Simulation summary

Q: What does vdW-DF-cx give for monoclinic ordered Zr0.5Ti0.5S3 [Pm, No. 6]?
A: The E_f is -1.20 eV per atom.

Task: estimate the DFT-r2SCAN result for rhombohedral Al2Zn2Y3Si4P [R3m, No. 160].
Answer: E_f -0.66 eV per atom

Q: What does DFT-r2SCAN give for hexagonal CaAsPO6 [P-6c2, No. 188]?
A: The E_f is -2.22 eV per atom.

Q: What does DFT-PBEsol give for rhombohedral Ti6Sc2Li5C3 [R-3m, No. 166]?
A: The E_f is -0.36 eV per atom.

Task: estimate the DFT-HSE06 result for cubic W2Y3Li3O12 [Ia-3d, No. 230].
Answer: E_f -2.83 eV per atom

Q: What does r2SCANh give for orthorhombic TiCdO3 [Pmc2_1, No. 26]?
A: The E_f is -2.55 eV per atom.
As measured, TiCdO3 (R-3) has a formation enthalpy of -1231 kJ/mol, or -2.551 eV/atom (298 K, Barin's thermochemical tables).

Task: estimate the DFT-r2SCAN result for Cu2CdSiTe4 [I-4].
Answer: E_f -0.22 eV per atom

Q: What does DFT-r2SCAN give for tetragonal In4Se5 [I4/m, No. 87]?
A: The E_f is -0.61 eV per atom.